DFT results

monoclinic LiAg3Si2O6 [P2_1]; r2SCAN+rVV10; highest principal lattice thermal conductivity (LTC) at 300 K from an r2SCAN phonon BTE calculation 1.54 W/(m·K)
rhombohedral LaSn6Ru3IrTe6 [R3]; r²SCAN; highest principal lattice thermal conductivity (LTC) at 300 K from an r2SCAN phonon BTE calculation 1.86 W/(m·K)
monoclinic CaGeSe2 [Pm]; r2SCAN+rVV10; highest principal lattice thermal conductivity (LTC) at 300 K from an r2SCAN phonon BTE calculation 5.63 W/(m·K)
tetragonal Mg2HgTe3 [I-4m2], temperature: 300; r²SCAN; highest principal lattice thermal conductivity (LTC) at 300 K from an r2SCAN phonon BTE calculation 2.01 W/(m·K); mean κ_lat at 300 K with no phonon–isotope scattering (r2SCAN phonon BTE) 1.66 W/(m·K); fractional four-phonon contribution to the inverse lifetime of heat-carrying phonons at 300 K from Boltzmann transport theory at the r2SCAN level 26.6 %; thermal-conductivity-weighted median phonon mean free path at 300 K from r2SCAN BTE calculations 19.9 nm; lattice thermal conductivity κa at 300 K from r2SCAN BTE calculations 2.01 W/(m·K); b-axis κl at T = 300 K obtained by solving the BTE with the r²SCAN functional 2.01 W/(m·K)
tetragonal MgBeTe2 [I-42d], temperature: 300; r2SCAN+rVV10; highest principal lattice thermal conductivity (LTC) at 300 K from an r2SCAN phonon BTE calculation 15.98 W/(m·K); mean κ_lat at 300 K with no phonon–isotope scattering (r2SCAN phonon BTE) 17.39 W/(m·K); fractional four-phonon contribution to the inverse lifetime of heat-carrying phonons at 300 K from Boltzmann transport theory at the r2SCAN level 13.4 %; thermal-conductivity-weighted median phonon mean free path at 300 K from r2SCAN BTE calculations 92.1 nm; lattice thermal conductivity κa at 300 K from r2SCAN BTE calculations 15.98 W/(m·K); b-axis κl at T = 300 K obtained by solving the BTE with the r²SCAN functional 15.98 W/(m·K)
rhombohedral Cs6BeBi2Te [R-3m], temperature: 300; r2SCAN+rVV10; highest principal lattice thermal conductivity (LTC) at 300 K from an r2SCAN phonon BTE calculation 0.52 W/(m·K); mean κ_lat at 300 K with no phonon–isotope scattering (r2SCAN phonon BTE) 0.49 W/(m·K); fractional four-phonon contribution to the inverse lifetime of heat-carrying phonons at 300 K from Boltzmann transport theory at the r2SCAN level 16.3 %; thermal-conductivity-weighted median phonon mean free path at 300 K from r2SCAN BTE calculations 13.8 nm; lattice thermal conductivity κa at 300 K from r2SCAN BTE calculations 0.52 W/(m·K); b-axis κl at T = 300 K obtained by solving the BTE with the r²SCAN functional 0.52 W/(m·K)
MgBeMn2Ga3AlMo3O16 [P3m1], temperature: 300; r²SCAN (remark: without scattering by spins); highest principal lattice thermal conductivity (LTC) at 300 K from an r2SCAN phonon BTE calculation 12.14 W/(m·K); mean κ_lat at 300 K with no phonon–isotope scattering (r2SCAN phonon BTE) 11.10 W/(m·K); lattice thermal conductivity κa at 300 K from r2SCAN BTE calculations 12.14 W/(m·K); b-axis κl at T = 300 K obtained by solving the BTE with the r²SCAN functional 12.14 W/(m·K); r2SCAN BTE lattice thermal conductivity along c at 300 K 8.65 W/(m·K)
Bi2AsS2 [C2/m]; r2SCAN+rVV10; highest principal lattice thermal conductivity (LTC) at 300 K from an r2SCAN phonon BTE calculation 3.48 W/(m·K)
orthorhombic BaSrSn [Pnma], temperature: 300; r²SCAN; highest principal lattice thermal conductivity (LTC) at 300 K from an r2SCAN phonon BTE calculation 1.11 W/(m·K); mean κ_lat at 300 K with no phonon–isotope scattering (r2SCAN phonon BTE) 1.05 W/(m·K); fractional four-phonon contribution to the inverse lifetime of heat-carrying phonons at 300 K from Boltzmann transport theory at the r2SCAN level 10.5 %; thermal-conductivity-weighted median phonon mean free path at 300 K from r2SCAN BTE calculations 15.2 nm; lattice thermal conductivity κa at 300 K from r2SCAN BTE calculations 0.91 W/(m·K); b-axis κl at T = 300 K obtained by solving the BTE with the r²SCAN functional 1.10 W/(m·K)
tetragonal germanium(IV) oxide, temperature: 300, grain: 20; r²SCAN; highest principal lattice thermal conductivity (LTC) at 300 K from an r2SCAN phonon BTE calculation 62.24 W/(m·K); mean κ_lat at 300 K with no phonon–isotope scattering (r2SCAN phonon BTE) 49.33 W/(m·K); fractional four-phonon contribution to the inverse lifetime of heat-carrying phonons at 300 K from Boltzmann transport theory at the r2SCAN level 2.5 %; thermal-conductivity-weighted median phonon mean free path at 300 K from r2SCAN BTE calculations 61.9 nm; lattice thermal conductivity κa at 300 K from r2SCAN BTE calculations 39.01 W/(m·K); b-axis κl at T = 300 K obtained by solving the BTE with the r²SCAN functional 39.01 W/(m·K); vs experiment: GeO2 (P42/mnm): thermal conductivity 52.9 W/(m K) (film, 1100 nm, along c, 300 K, time-domain thermoreflectance)
monoclinic lutetium disilicate [C2/m], temperature: 300; r²SCAN; highest principal lattice thermal conductivity (LTC) at 300 K from an r2SCAN phonon BTE calculation 11.10 W/(m·K); mean κ_lat at 300 K with no phonon–isotope scattering (r2SCAN phonon BTE) 9.03 W/(m·K); fractional four-phonon contribution to the inverse lifetime of heat-carrying phonons at 300 K from Boltzmann transport theory at the r2SCAN level 12.8 %; thermal-conductivity-weighted median phonon mean free path at 300 K from r2SCAN BTE calculations 64.2 nm; lattice thermal conductivity κa at 300 K from r2SCAN BTE calculations 10.73 W/(m·K); b-axis κl at T = 300 K obtained by solving the BTE with the r²SCAN functional 6.87 W/(m·K); vs experiment: thermal conductivity 4.4 W/(m K) (295 K)
CrWO4 [C2/m], temperature: 300; r²SCAN (remark: without scattering by spins); highest principal lattice thermal conductivity (LTC) at 300 K from an r2SCAN phonon BTE calculation 52.12 W/(m·K); mean κ_lat at 300 K with no phonon–isotope scattering (r2SCAN phonon BTE) 36.70 W/(m·K); lattice thermal conductivity κa at 300 K from r2SCAN BTE calculations 26.85 W/(m·K); b-axis κl at T = 300 K obtained by solving the BTE with the r²SCAN functional 52.12 W/(m·K); r2SCAN BTE lattice thermal conductivity along c at 300 K 29.76 W/(m·K)
Cs3Al3OSe4S [P-1], temperature: 300; r²SCAN; highest principal lattice thermal conductivity (LTC) at 300 K from an r2SCAN phonon BTE calculation 0.71 W/(m·K); mean κ_lat at 300 K with no phonon–isotope scattering (r2SCAN phonon BTE) 0.38 W/(m·K); fractional four-phonon contribution to the inverse lifetime of heat-carrying phonons at 300 K from Boltzmann transport theory at the r2SCAN level 17.0 %; thermal-conductivity-weighted median phonon mean free path at 300 K from r2SCAN BTE calculations 2.5 nm; lattice thermal conductivity κa at 300 K from r2SCAN BTE calculations 0.22 W/(m·K); b-axis κl at T = 300 K obtained by solving the BTE with the r²SCAN functional 0.31 W/(m·K)
trigonal Al2Rh4O9 [P321], temperature: 300; r²SCAN; highest principal lattice thermal conductivity (LTC) at 300 K from an r2SCAN phonon BTE calculation 20.21 W/(m·K); mean κ_lat at 300 K with no phonon–isotope scattering (r2SCAN phonon BTE) 19.45 W/(m·K); fractional four-phonon contribution to the inverse lifetime of heat-carrying phonons at 300 K from Boltzmann transport theory at the r2SCAN level 1.7 %; thermal-conductivity-weighted median phonon mean free path at 300 K from r2SCAN BTE calculations 110.0 nm; lattice thermal conductivity κa at 300 K from r2SCAN BTE calculations 20.21 W/(m·K); b-axis κl at T = 300 K obtained by solving the BTE with the r²SCAN functional 20.21 W/(m·K)
tetragonal ZnGe5As2 [P-4m2], temperature: 300; r²SCAN (remark: without scattering by electrons); highest principal lattice thermal conductivity (LTC) at 300 K from an r2SCAN phonon BTE calculation 30.36 W/(m·K); mean κ_lat at 300 K with no phonon–isotope scattering (r2SCAN phonon BTE) 29.35 W/(m·K); lattice thermal conductivity κa at 300 K from r2SCAN BTE calculations 30.36 W/(m·K); b-axis κl at T = 300 K obtained by solving the BTE with the r²SCAN functional 30.36 W/(m·K); r2SCAN BTE lattice thermal conductivity along c at 300 K 21.81 W/(m·K)
triclinic LaNbO3(TeO3) [P-1]; r²SCAN; highest principal lattice thermal conductivity (LTC) at 300 K from an r2SCAN phonon BTE calculation 3.79 W/(m·K)
tetragonal CsAsO3 [P-42_1c], temperature: 300; r²SCAN; highest principal lattice thermal conductivity (LTC) at 300 K from an r2SCAN phonon BTE calculation 0.51 W/(m·K); mean κ_lat at 300 K with no phonon–isotope scattering (r2SCAN phonon BTE) 0.48 W/(m·K); fractional four-phonon contribution to the inverse lifetime of heat-carrying phonons at 300 K from Boltzmann transport theory at the r2SCAN level 21.0 %; thermal-conductivity-weighted median phonon mean free path at 300 K from r2SCAN BTE calculations 5.4 nm; lattice thermal conductivity κa at 300 K from r2SCAN BTE calculations 0.51 W/(m·K); b-axis κl at T = 300 K obtained by solving the BTE with the r²SCAN functional 0.51 W/(m·K)
B3 beryllium telluride, temperature: 300; r²SCAN; highest principal lattice thermal conductivity (LTC) at 300 K from an r2SCAN phonon BTE calculation 77.73 W/(m·K); mean κ_lat at 300 K with no phonon–isotope scattering (r2SCAN phonon BTE) 153.93 W/(m·K); fractional four-phonon contribution to the inverse lifetime of heat-carrying phonons at 300 K from Boltzmann transport theory at the r2SCAN level 10.1 %; thermal-conductivity-weighted median phonon mean free path at 300 K from r2SCAN BTE calculations 163.4 nm; lattice thermal conductivity κa at 300 K from r2SCAN BTE calculations 77.73 W/(m·K); b-axis κl at T = 300 K obtained by solving the BTE with the r²SCAN functional 77.73 W/(m·K)
tetragonal Ga2MoO6 [P4_2/mnm]; r²SCAN; highest principal lattice thermal conductivity (LTC) at 300 K from an r2SCAN phonon BTE calculation 5.03 W/(m·K)
rhombohedral LuZnPO [R-3m], temperature: 300; r2SCAN+rVV10; highest principal lattice thermal conductivity (LTC) at 300 K from an r2SCAN phonon BTE calculation 8.16 W/(m·K); mean κ_lat at 300 K with no phonon–isotope scattering (r2SCAN phonon BTE) 7.07 W/(m·K); fractional four-phonon contribution to the inverse lifetime of heat-carrying phonons at 300 K from Boltzmann transport theory at the r2SCAN level 7.4 %; thermal-conductivity-weighted median phonon mean free path at 300 K from r2SCAN BTE calculations 40.5 nm; lattice thermal conductivity κa at 300 K from r2SCAN BTE calculations 8.16 W/(m·K); b-axis κl at T = 300 K obtained by solving the BTE with the r²SCAN functional 8.16 W/(m·K)
rhombohedral Sc2PdB3C3Bi [R3], temperature: 300; r²SCAN; highest principal lattice thermal conductivity (LTC) at 300 K from an r2SCAN phonon BTE calculation 25.86 W/(m·K); mean κ_lat at 300 K with no phonon–isotope scattering (r2SCAN phonon BTE) 22.73 W/(m·K); fractional four-phonon contribution to the inverse lifetime of heat-carrying phonons at 300 K from Boltzmann transport theory at the r2SCAN level 5.2 %; thermal-conductivity-weighted median phonon mean free path at 300 K from r2SCAN BTE calculations 23.4 nm; lattice thermal conductivity κa at 300 K from r2SCAN BTE calculations 25.86 W/(m·K); b-axis κl at T = 300 K obtained by solving the BTE with the r²SCAN functional 25.86 W/(m·K)
Cd2ZnBe7Te10 [P1]; r2SCAN+rVV10; highest principal lattice thermal conductivity (LTC) at 300 K from an r2SCAN phonon BTE calculation 8.71 W/(m·K)
hexagonal barium nickel trioxide [P6_3cm], temperature: 300; r²SCAN; highest principal lattice thermal conductivity (LTC) at 300 K from an r2SCAN phonon BTE calculation 37.59 W/(m·K); mean κ_lat at 300 K with no phonon–isotope scattering (r2SCAN phonon BTE) 15.63 W/(m·K); fractional four-phonon contribution to the inverse lifetime of heat-carrying phonons at 300 K from Boltzmann transport theory at the r2SCAN level 11.7 %; thermal-conductivity-weighted median phonon mean free path at 300 K from r2SCAN BTE calculations 20.1 nm; lattice thermal conductivity κa at 300 K from r2SCAN BTE calculations 2.58 W/(m·K); b-axis κl at T = 300 K obtained by solving the BTE with the r²SCAN functional 2.58 W/(m·K)
cubic aluminium nitride [F-43m], temperature: 300, grain: 20; r2SCAN+rVV10; highest principal lattice thermal conductivity (LTC) at 300 K from an r2SCAN phonon BTE calculation 321.52 W/(m·K); mean κ_lat at 300 K with no phonon–isotope scattering (r2SCAN phonon BTE) 321.87 W/(m·K); fractional four-phonon contribution to the inverse lifetime of heat-carrying phonons at 300 K from Boltzmann transport theory at the r2SCAN level 2.0 %; thermal-conductivity-weighted median phonon mean free path at 300 K from r2SCAN BTE calculations 173.5 nm; lattice thermal conductivity κa at 300 K from r2SCAN BTE calculations 321.52 W/(m·K); b-axis κl at T = 300 K obtained by solving the BTE with the r²SCAN functional 321.52 W/(m·K); vs experiment: AlN (P63mc): thermal conductivity 180 W/(m K) (substrate ceramic)
monoclinic AuAlSnTe4 [C2]; r2SCAN+rVV10; highest principal lattice thermal conductivity (LTC) at 300 K from an r2SCAN phonon BTE calculation 1.92 W/(m·K)
SrMnO3 [Pm-3m], temperature: 300; r²SCAN (remark: without scattering by spins); highest principal lattice thermal conductivity (LTC) at 300 K from an r2SCAN phonon BTE calculation 9.84 W/(m·K); mean κ_lat at 300 K with no phonon–isotope scattering (r2SCAN phonon BTE) 9.86 W/(m·K); lattice thermal conductivity κa at 300 K from r2SCAN BTE calculations 9.84 W/(m·K); b-axis κl at T = 300 K obtained by solving the BTE with the r²SCAN functional 9.84 W/(m·K); r2SCAN BTE lattice thermal conductivity along c at 300 K 9.84 W/(m·K)
orthorhombic CsLa2Ag3Te5 [Cmcm], temperature: 300; r2SCAN+rVV10; highest principal lattice thermal conductivity (LTC) at 300 K from an r2SCAN phonon BTE calculation 1.05 W/(m·K); mean κ_lat at 300 K with no phonon–isotope scattering (r2SCAN phonon BTE) 0.77 W/(m·K); fractional four-phonon contribution to the inverse lifetime of heat-carrying phonons at 300 K from Boltzmann transport theory at the r2SCAN level 9.7 %; thermal-conductivity-weighted median phonon mean free path at 300 K from r2SCAN BTE calculations 26.5 nm; lattice thermal conductivity κa at 300 K from r2SCAN BTE calculations 1.05 W/(m·K); b-axis κl at T = 300 K obtained by solving the BTE with the r²SCAN functional 0.58 W/(m·K)
orthorhombic CsBi [P2_12_12_1], temperature: 300; r2SCAN+rVV10; highest principal lattice thermal conductivity (LTC) at 300 K from an r2SCAN phonon BTE calculation 0.32 W/(m·K); mean κ_lat at 300 K with no phonon–isotope scattering (r2SCAN phonon BTE) 0.23 W/(m·K); fractional four-phonon contribution to the inverse lifetime of heat-carrying phonons at 300 K from Boltzmann transport theory at the r2SCAN level 14.2 %; thermal-conductivity-weighted median phonon mean free path at 300 K from r2SCAN BTE calculations 6.0 nm; lattice thermal conductivity κa at 300 K from r2SCAN BTE calculations 0.17 W/(m·K); b-axis κl at T = 300 K obtained by solving the BTE with the r²SCAN functional 0.32 W/(m·K)
chalcopyrite beryllium silicon nitride, temperature: 300, grain: 20; r²SCAN; highest principal lattice thermal conductivity (LTC) at 300 K from an r2SCAN phonon BTE calculation 205.05 W/(m·K); mean κ_lat at 300 K with no phonon–isotope scattering (r2SCAN phonon BTE) 187.47 W/(m·K); fractional four-phonon contribution to the inverse lifetime of heat-carrying phonons at 300 K from Boltzmann transport theory at the r2SCAN level 2.0 %; thermal-conductivity-weighted median phonon mean free path at 300 K from r2SCAN BTE calculations 178.9 nm; lattice thermal conductivity κa at 300 K from r2SCAN BTE calculations 166.58 W/(m·K); b-axis κl at T = 300 K obtained by solving the BTE with the r²SCAN functional 166.58 W/(m·K)
monoclinic Ca2SmTaO6 [P2_1], temperature: 300; r²SCAN; highest principal lattice thermal conductivity (LTC) at 300 K from an r2SCAN phonon BTE calculation 2.03 W/(m·K); mean κ_lat at 300 K with no phonon–isotope scattering (r2SCAN phonon BTE) 1.90 W/(m·K); fractional four-phonon contribution to the inverse lifetime of heat-carrying phonons at 300 K from Boltzmann transport theory at the r2SCAN level 19.1 %; thermal-conductivity-weighted median phonon mean free path at 300 K from r2SCAN BTE calculations 24.5 nm; lattice thermal conductivity κa at 300 K from r2SCAN BTE calculations 1.85 W/(m·K); b-axis κl at T = 300 K obtained by solving the BTE with the r²SCAN functional 2.03 W/(m·K)
niobium trisulphide-I [P-1]; r2SCAN+rVV10; highest principal lattice thermal conductivity (LTC) at 300 K from an r2SCAN phonon BTE calculation 21.20 W/(m·K)
trigonal YbBe2P2 [P-3m1], temperature: 300, grain: 50; r2SCAN+rVV10 (remark: without scattering by electrons); highest principal lattice thermal conductivity (LTC) at 300 K from an r2SCAN phonon BTE calculation 23.99 W/(m·K); mean κ_lat at 300 K with no phonon–isotope scattering (r2SCAN phonon BTE) 21.15 W/(m·K); lattice thermal conductivity κa at 300 K from r2SCAN BTE calculations 23.99 W/(m·K); b-axis κl at T = 300 K obtained by solving the BTE with the r²SCAN functional 23.99 W/(m·K); r2SCAN BTE lattice thermal conductivity along c at 300 K 14.84 W/(m·K)